Computed values

optB88-vdW gives Mn2FeB2 (Cmmm) an average DOS within approximately ±0.2 eV of the Fermi level of 0.736 states/eV per atom, a spin polarization near the Fermi level of 29.03 % and a largest local spin magnetic moment μ_spin of 2.268 μB. HISS+SOC predicts that Cs2Li4BrCl5 (I-42m) has a theoretical VBM–CBM gap of 7.23 eV. HSE06 predicts that MgZn2O3 (I4/mmm) (+2.25% biaxial strain parallel to (001), zero out-of-plane strain) has a theoretical VBM–CBM gap of 3.10 eV. Experiment gives MgZn2O3 (alloy, P63mc) a band gap of 3.99 eV (film, optical transmission). PBEsol+SOC predicts that PrGaSe2 (Pm) has a magnetization M of 0.49 μB/atom. optB88-vdW predicts that BaAgZn2 (Fm-3m) (using the BaMgZn2 cell parameters) has an average DOS within approximately ±0.2 eV of the Fermi level of 0.896 states/eV per atom and a mean Fermi speed of 4.224 10⁵ m/s. LDA predicts that MgSnCu4 (F-43m) has an average DOS within approximately ±0.2 eV of the Fermi level of 0.143 states/eV per atom. r2SCAN+D3(BJ) gives aluminum monotelluride (AlTe) (R3m) (at p = 3 GPa) a volume of 28.5 Å³/atom. PBEsol gives KBaOH (P4/nmm) a lowest ω_opt(Γ) (< 0 if imaginary) of -96.24 cm⁻¹. HISS predicts that CaPt2SiGe (I4mm) has a volume of 17.9 Å³/atom. Stillinger-Weber (force field) predicts that ordered Hg0.25Zn0.75Se0.5Te0.5 (Cm) has a volume of 26.8 Å³/atom. HISS predicts that TiOs2Sn (Fm-3m) (using the TiOs2Ge cell parameters) (remark: doubtful) has a theoretical VBM–CBM gap of 0.83 eV. PET-OMat-S (machine-learned potential) predicts that Y3Zn2Ga (P-3m1) has a G_VRH of 35.02 GPa, an aggregate Young's modulus Y (VRH) of 87.74 GPa, an elastic stiffness c11 of 115.3 GPa, an elastic stiffness c12 of 35.87 GPa, an elastic stiffness c13 of 26.71 GPa and an elastic stiffness c33 of 122.9 GPa. PET-MAD-S 1.6 (machine-learned potential) predicts that Li2RaSnSe4 (I-42m) has an elastic stiffness c44 of 15.26 GPa, a ν (Hill average) of 0.328, a vL (polycrystal) of 3.395 km s⁻¹, a speed of sound (shear waves, polycrystal) of 1.718 km s⁻¹ and a θD from the mean sound velocity of 187.0 K. PET-MAD-S 1.6 (machine-learned potential) gives MgTiGa2 (P4/mmm) (remark: without LO-TO splitting) a highest optical phonon frequency at Γ of 309 cm⁻¹. PBEsol gives Zr2Mo3N5 (P-6m2) an elastic stiffness c33 of 688.3 GPa, an elastic stiffness c44 of 123.8 GPa, a ν (Hill average) of 0.275, a vL (polycrystal) of 7.976 km s⁻¹, a speed of sound (shear waves, polycrystal) of 4.447 km s⁻¹ and a θD from the mean sound velocity of 669.1 K. PBEsol predicts that Fe2CoIr6 (P-31m) (+4.5% biaxial strain in the (0001) plane, other dimensions held) has a lowest ω_opt(Γ) (< 0 if imaginary) of 62.24 cm⁻¹. r²SCAN gives K (Im-3m) (+2% biaxial strain in the (001) plane) a theoretical VBM–CBM gap of 0.00 eV. In the lab, unstrained K (bcc, Im-3m) shows a band gap of 0 eV (a metal, no gap). HSE06 predicts that ordered Cd0.25Hg0.5Mg0.25Te (I-4) has a lowest ω_opt(Γ) (< 0 if imaginary) of 28.01 cm⁻¹. LDA gives InSeS (P21/c) a formation energy of -0.44 eV per atom. LDA gives In2ZnZrN4 (Pm) (remark: doubtful: it includes the strain energy of another functional's geometry) a formation energy of -0.78 eV per atom. r2SCAN0 gives AlAsSiS (P3m1) (using the AlPSiS cell parameters) a theoretical smallest valence-to-conduction band gap at the same k-point of 3.640 eV. PET-OMat-S+D3(BJ) (machine-learned potential) predicts that Al5BN6 (P31m) (under uniaxial strain of +1% in the [0001] direction) has a volume of 9.6 Å³/atom. HSE06 predicts that ScZrRuRh (F-43m) has a lowest ω_opt(Γ) (< 0 if imaginary) of 177.6 cm⁻¹. AM05 predicts that Zr2Co2Sn (Cmmm) has a formation energy of -0.47 eV per atom.